DFT (r2SCAN) gives a (100)-oriented tetragonal Ca4Bi2O surface [I4/mmm] (7.0-Å-thick slab) (remark: doubtful: it includes the strain energy of another functional's geometry) an E_surf of 0.99 J/m².
DFT-PBEsol predicts that a (100)-oriented C54 titanium disilicide surface [Fddd] (9.5-Å-thick slab) has an E_surf of 2.37 J/m².
DFT (r2SCAN) predicts that monoclinic AlGaAs2 [Cm] has an atomic volume of 22.8 Å³ per atom.
RPBE gives neutral V_Sb (next to 4 In) in trigonal In2GaSb3 [P3m1] (24-atom supercell, referenced to the pure elements) (remark: doubtful: it includes the strain energy of another functional's geometry) an E_form of 1.24 eV.
DFT-PBEsol predicts that a (11-20)-oriented trigonal MnHgSSe surface [P3m1] (8.3-Å-thick slab) has an ionization potential of 4.90 eV.
MEAM (force field) predicts that a (11-20)-oriented rhombohedral CoPd surface [R-3m] (7.9-Å-thick slab) has an E_surf of 2.04 J/m².
Experiment gives Ni (Fm-3m) a mean surface energy of 2.385 J/m² (high temperature, printed temperature unit doubtful). EAM (force field) predicts that the (110) surface of Ni [Fm-3m] (11.0 Å film) has an E_surf of 1.72 J/m².
DFT-PBEsol predicts that neutral V_O (next to 1 Hf and 2 Zr) in monoclinic Hf2ZrTiO8 [Pm] (24-atom supercell) has an average outward displacement of the defect's nearest neighbors of -0.001 angstrom and a displacement d_max of the most displaced host atom of 0.096 angstrom.
As measured, bulk PbSe (Fm-3m) has a band gap of 0.27 eV (approximate). HSE03 gives a (001)-oriented rock salt lead(II) selenide surface [Fm-3m] (18.3-Å-thick slab) a calculated band gap of 1.02 eV.
DFT-PBE predicts that orthorhombic W5Mo [Cmmm] has a density of states within about 0.2 eV of the Fermi energy of 0.493 states/eV per atom.
DFT-PBE predicts that a (100)-oriented orthorhombic Cd3SSe2 surface [Imm2] (4.3-Å-thick slab) has an ionization potential of 5.85 eV.
DFT-PBE predicts that Si_Sb (next to 4 Al) in tetragonal GaAl2Sb3 [I-4m2] (1 in every 15 substituted) (remark: doubtful: it includes the strain energy of another functional's geometry) has a substitution energy E_sub of 1.10 eV.
optB88-vdW predicts that trigonal PbGeCSi [P3m1] has a density of states within about 0.2 eV of the Fermi energy of 0.121 states/eV per atom.
DFT (LDA) gives the (110) surface of zinc-blende SiGe [F-43m] (15.9 Å film, hydrogen-capped) an electron affinity (EA) of 3.53 eV.
HSE06@PBE predicts that the (010) surface of SnGeO4 [Cmmm] (9.8 Å film) has an ionization potential of 8.51 eV.
optB88-vdW gives cubic Ta6InSn [Pm-3] (remark: doubtful) a density of states within about 0.4 eV of the Fermi energy of 1.120 states/eV per atom.
PBE+D3(BJ) gives HfCl4 [P2/c] a calculated band gap of 3.96 eV.
DFT (r2SCAN) gives the (010) surface of TaAl [Cmmm] (6.3 Å film) (remark: doubtful: it includes the strain energy of another functional's geometry) an E_surf of 2.15 J/m².
DFT (r2SCAN) predicts that neutral C_i in orthorhombic tungsten semicarbide [Pbcn] (24-atom supercell) has a density of states within about 0.4 eV of the Fermi energy of 0.468 states/eV per atom.
DFT-PBEsol gives a (100)-oriented tetragonal La2Ni2In surface [P4/mbm] (11.3-Å-thick slab) an electron work function of 2.73 eV.
DFT-PBE gives a (001)-oriented tetragonal NiCu2 surface [I4/mmm] (21.1-Å-thick slab) (remark: doubtful: it includes the strain energy of another functional's geometry) an E_surf of 1.45 J/m².
hybrid DFT (HSE06) predicts that rhombohedral lithium aluminum disulfide [R3m] has a calculated band gap of 2.56 eV.
MACE-MPA-0 (machine-learned potential) gives neutral V_O (next to 1 Al) in hexagonal In2GaAlO6 [P-6m2] (30-atom supercell, referenced to the pure elements) an E_form of 5.03 eV.
DFT-PBE predicts that Nb_W in C11b tungsten disilicide (1 in every 9 substituted) (remark: doubtful: it includes the strain energy of another functional's geometry) has a substitution energy E_sub of -0.57 eV.
PET-OMat-S (machine-learned potential) gives P_C (site 6 of 6) in trigonal ZrSiC2 [P3m1] (1 in every 18 substituted) a substitution energy E_sub of -1.59 eV.
rVV10 gives Pb_Ga in hexagonal TlGaSSe [P-6m2] (doped with 25% lead) a cell parameter a of 4.041 angstrom, a unit-cell edge length c of 16.21 angstrom, a mean distance between the dopant and its 4 nearest neighbours of 2.812 angstrom and a relative variation of the volume per atom of 5.527 %.
DFT-PBEsol predicts that a (010)-oriented orthorhombic AgAu2 surface [Immm] (8.2-Å-thick slab) has an E_surf of 1.17 J/m².
DFT (r2SCAN) gives a sheet of TaSTe [R3m] (3 layers) a density of states within about 0.2 eV of the Fermi energy of 0.935 states/eV per atom.
DFT-PBE predicts that trigonal SrZnAlSi2 [P3m1] (remark: without LO-TO splitting) has an ω_max(Γ) of 350 cm-1.
DFT (r2SCAN) gives neutral Te_Se in a sheet of SbInSeTe2 (35-atom supercell) (remark: doubtful) an electron affinity (EA) of 4.24 eV.
In the lab, Si3N4 (Fd-3m) shows a band gap of 4.85 eV (powder, soft X-ray emission and absorption). hybrid DFT (HSE06) predicts that beta-silicon nitride has a calculated band gap of 5.78 eV.
DFT-PBEsol predicts that neutral V_As (site 2 of 4) in monoclinic In3Al2As4Sb [Cm] (30-atom supercell) has an average outward displacement of the defect's nearest neighbors of -0.432 angstrom and a displacement d_max of the most displaced host atom of 0.640 angstrom.